First-principles data

According to PET-OMat-S (machine-learned potential), Co2CuAl in P4/mmm, tetragonal has a mean atomic volume of 11.4 Å^3/atom.
At the PET-OMat-S (machine-learned potential) level, TaSiC2 in P3m1, trigonal (-1.5% (0001) biaxial strain) shows a mean atomic volume of 12.1 Å^3/atom.
At the PET-MAD-S 1.6 (machine-learned potential) level, Cd4S2SeTe in P3m1, trigonal shows a mean atomic volume of 28.5 Å^3/atom.
According to PBE, SnSi2 in C2/m has a mean atomic volume of 25.0 Å^3/atom.
At the AM05 level, Mg2C in Fm-3m shows a mean atomic volume of 13.3 Å^3/atom.
When unstrained CaMg2Sb2 (P-3m1) is measured, the volume is 28.51 Å³/atom (diffraction). At the MACE-MPA-0+D3(BJ) (machine-learned potential) level, CaMg2Sb2 in P-3m1 (-1.2% uniaxial strain along [1-100]) shows a mean atomic volume of 27.4 Å^3/atom.
According to LDA, Mn2SSe in P-6m2, hexagonal (under 4 GPa) has a mean atomic volume of 13.0 Å^3/atom.
In experiments on unstrained GaP (F-43m), the volume is 20.24 Å³/atom (diffraction). According to PBE, GaP in R-3m, rhombohedral (+3.6% (0001) biaxial strain) has a mean atomic volume of 22.7 Å^3/atom.
At the PBEsol level, InGa3N2AsP in Cm shows a mean atomic volume of 17.2 Å^3/atom.
At the PBEsol level, Ba2Zr2Pt3O8 in I4/mmm, tetragonal shows a mean atomic volume of 15.0 Å^3/atom.
At the PBEsol level, HfZrS4 in P-4m2, tetragonal shows a mean atomic volume of 19.9 Å^3/atom.
At the PBEsol level, Pb3C2Ge in Cmc21, orthorhombic (under 8 GPa) shows a mean atomic volume of 19.7 Å^3/atom.
According to LDA, WS3 in P6/mmm has a mean atomic volume of 26.8 Å^3/atom.
At the PBEsol level, CsKHCl in P4mm, tetragonal (+1.2% uniaxial deformation along [001]) shows a mean atomic volume of 33.1 Å^3/atom.
According to PBEsol, Co3Mn in Pm-3m, cubic (remark: doubtful) has a mean atomic volume of 10.0 Å^3/atom.
At the PBEsol level, TiZrC2 in P4/mmm, tetragonal shows a mean atomic volume of 11.4 Å^3/atom.
According to PBE, GeHf5N8 in I-4, tetragonal has a mean atomic volume of 14.7 Å^3/atom.
In the lab, Cs2PtC2 (P-3m1) shows a volume of 28.71 Å³/atom (diffraction). At the PBEsol level, Cs2PtC2 in P-3m1 shows a mean atomic volume of 28.0 Å^3/atom.
At the PET-OMat-S (machine-learned potential) level, GeSn7 in P-43m, cubic (+0.8% uniaxial deformation along [110]) shows a mean atomic volume of 35.2 Å^3/atom.
At the SevenNet-l3i5 (machine-learned potential) level, IrNi in Cmmm, orthorhombic shows a mean atomic volume of 12.9 Å^3/atom.
According to SevenNet-0 (machine-learned potential), CoPdF4 in Cmmm, orthorhombic has a mean atomic volume of 13.2 Å^3/atom.
At the MACE-MPA-0 (machine-learned potential) level, Lu3NiGa5 in P-62m, hexagonal (+1% uniaxial deformation along [0001]) shows a mean atomic volume of 18.5 Å^3/atom.
According to PBEsol, Y3In2Al3N8 in Cm, monoclinic has a mean atomic volume of 11.7 Å^3/atom.
At the SevenNet-0 (machine-learned potential) level, LuBiAl2O6 in R3, rhombohedral (-2.4% (0001) biaxial strain) shows a mean atomic volume of 10.4 Å^3/atom.